In experiments on PVO4 (Cmcm), the ordered moment is 0.8 μB (for V, 2 K, neutron powder diffraction). Within r2SCANh, orthorhombic PVO₄ in Cmcm (remark: not the ground state) is found to have a calculated largest spacing between adjacent energy levels near the Fermi level of 2.031 eV, a calculated gap between the highest occupied and lowest unoccupied levels of 2.031 eV and a max. atomic spin moment m_s of 1.888 μB.
Within PET-OMat-S (machine-learned potential), the (110) surface of K2OsBr6 in C2/m (5.9 Å film) is found to have a surface energy γ of 0.03 J/m2.
The point defect V_Hf⁰ (11-fold site) in B1 Ge2 Hf6 in P31m (27-atom cell, from the pure elements) was studied in LDA (remark: doubtful: it includes the strain energy of another functional's geometry), where its formation energy equals 3.94 eV.
The (100) surface of Fe2Ni5 in C2/m (10.0 Å film) was studied in MACE-MPA-0 (machine-learned potential), where its surface energy γ equals 2.41 J/m2.
Within PET-OMat-S+D3(BJ) (machine-learned potential), Br1 Cl1 I1 Pt1 in C2 is found to have an E_form of -0.52 eV per atom.
The (001) surface of AmP in Fm-3m (11.2 Å film) was studied in r2SCAN, where its magnetic moment per atom equals 3.00 μ_B/atom.
The point defect Cu_Mg in Ag3 Au1 Mg1 in C2/c (1 in 6) was studied in r2SCAN+D4+SOC, where its average DOS within approximately ±0.4 eV of the Fermi level equals 0.259 states/eV per atom.
The (10-11) surface of Hf2CN4 in P-3m1 (5.7 Å film) was studied in PBEsol, where its surface energy γ equals 0.93 J/m2.